DFT results

According to PBE, NiSi2 (I4/mcm) has a DOS near E_F (about ±0.2 eV) of 0.301 states/eV per atom. At the PET-OMat-S (machine-learned potential) level, Mg₂ScTa (Pmm2) (under biaxial strain of +0.8% in the (001) plane) shows a strain energy of 1.052 meV per atom and a mean biaxial stress (tension positive) of 1.005 GPa. At the PBEsol level, Fe₂Pt₃Ni₃ (P4mm) (under biaxial strain of -1.5% in the (001) plane) shows a magnetic moment per atom of 1.14 μ_B/atom. At the LDA level, WReS₄ (P2₁/m) (at 1 gigapascals) shows a V/N of 16.7 Å3/atom. According to PBEsol0, Ga₄ScAlN₆ (Cm) has a calculated direct gap E_g,dir of 4.300 eV. At the PBEsol level, InScO₃ (P3m1) shows a V/N of 11.7 Å3/atom. At the PBEsol level, monoclinic Na₂CO₃ ([001] axis strained uniaxially by +3%) shows a V/N of 11.7 Å3/atom. Measurements on unstrained Na2CO3 (C2/m) find a volume of 11.56 Å³/atom (295 K, diffraction). According to PBE+D3, BaSe₂ (I4/mmm) has a V/N of 33.1 Å3/atom. As measured, BaSe2 (C2/c) has a volume of 33.10 Å³/atom (diffraction). At the PBE level, GaAlN2 (P3m1) (-2.4% biaxial strain in the (0001) plane) shows a CBM effective mass of 0.25 m₀. At the r2SCAN level, AuAgPb3 (C2) (-3% uniaxial strain along [001]) shows a DOS near E_F (about ±0.2 eV) of 0.407 states/eV per atom, a strain energy of -0.539 meV per atom and an applied uniaxial stress (σ > 0 for tension) of 0.388 GPa. At the MACE-MPA-0 (machine-learned potential) level, BaSrHfZrO₆ (F4̄3m) shows a V/N of 14.8 Å3/atom. At the PET-OMAD-S+D3(BJ) (machine-learned potential) level, LiBiSe₂ (P4mm) shows a V/N of 23.1 Å3/atom. According to LDA, InS (P63/mmc) (remark: doubtful: it includes the strain energy of another functional's geometry) has a structural energy difference relative to the P6̄m2 form of 0.27 meV per atom. According to PBEsol, a two-dimensional crystal of CoO₂ (uniaxially strained in-plane by +3.2%, normal to a shortest lattice vector, remaining dimensions unchanged) has an electron work function of 7.57 eV. According to MS2, Ta₂WN₃ (P6̄2m) has a DOS near E_F (about ±0.2 eV) of 0.481 states/eV per atom. At the PBEsol level, LaTaO4 (P-4m2) shows a V/N of 12.3 Å3/atom. Experiment gives LaTaO4 (Cmc21) a volume of 13.61 Å³/atom (diffraction). At the mBJ level, Ag3Cu5O4 (C2) shows a CBM effective mass of 1.44 m₀. According to PBE, PdAuPb₄ (I422) (under biaxial strain of +2.4% in the (001) plane) has a calculated E_g of 0.00 eV. At the PET-OMat-S (machine-learned potential) level, Au₂In (P6₃/mmc) (at 10 gigapascals) shows a V/N of 18.1 Å3/atom. At the PBEsol level, AlAsO₄ (I4̄) (-3% uniaxial deformation along [001], cell otherwise fixed) shows an average distance from each atom to its closest neighbor of 1.706 Å, a shortest As nearest-neighbour distance of 1.696 Å and a longest As bond length in the first coordination shell of 1.696 Å. According to PBEsol, ZrSi₂N₄ (Pm) has an average nearest-neighbor distance at the 4-coordinate Zr site of 2.030 Å. According to PBEsol, VW₂CN₂ (Cm) has a heat of formation of -0.70 eV atom⁻¹. According to PET-OMAD-S (machine-learned potential), Ba2GaSbO6 (P4/mmm) has a wavenumber of the lowest-lying optical phonon at the Brillouin zone centre (negative if imaginary) of 99.71 1/cm. At the r2SCAN level, LiCd (Pm3̄m) shows a DOS near E_F (about ±0.2 eV) of 0.293 states/eV per atom. At the PBE level, AuCu3-type LaPb₃ (remark: doubtful) shows an avg. Fermi velocity v_F of 5.162 10⁵ m/s. According to PBEsol, Ba2ZrTiO6 (Pmm2) has a calculated E_g of 2.33 eV. In the lab, Ba2ZrTiO6 (alloy, Pm-3m) shows a band gap of 3.3 eV (diffuse reflectance). According to optB86b-vdW, GeBiSb₃S₇ (P3m1) (remark: doubtful: it includes the strain energy of another functional's geometry) has a heat of formation of -0.38 eV atom⁻¹. At the HSE06 level, MgAl2S4 (Fd-3m) (+1% biaxial strain in the (001) plane, other dimensions held) shows a calculated direct gap E_g,dir of 3.494 eV. When MgAl2S4 (Pnma) is measured, the optical gap is 4.33 eV (at 13 K, by optical absorption, on a single crystal). At the PBEsol level, AlCu (R3̄m) (under biaxial strain of -3% in the (0001) plane) shows a unit-cell edge length a of 2.666 Å, a cell parameter along the c axis of 12.39 Å, a ρ of 5.912 g/cm^3, an average distance from each atom to its closest neighbor of 2.576 Å, a shortest Al nearest-neighbour distance of 2.576 Å and a longest Al bond length in the first coordination shell of 2.666 Å. In the lab, unstrained AlCu (body-centered orthorhombic) shows a density of 5.13 g/cm³. According to rev-vdW-DF2, FeI₂ (P3̄m1) (under biaxial strain of -4.5% in the (0001) plane) has a largest single-site spin moment (m_max) of 3.286 μB, a strain energy of 27.99 meV per atom and a mean biaxial stress (tension positive) of -3.567 GPa. Experimentally, unstrained FeI2 (P-3m1) has an ordered moment of 3.7 μB (for Fe). At the PET-OMat-S (machine-learned potential) level, NaVSe₂ (R3̄m) shows a V/N of 21.2 Å3/atom. According to PBE+D3(BJ), VNBr (P-3m1) has a ρ of 5.194 g/cm^3, an average distance from each atom to its closest neighbor of 2.213 Å, a unit-cell edge length a of 3.078 Å, a cell parameter along the c axis of 22.57 Å and a mean radius of the first coordination shell around the vanadium site of 2.138 Å.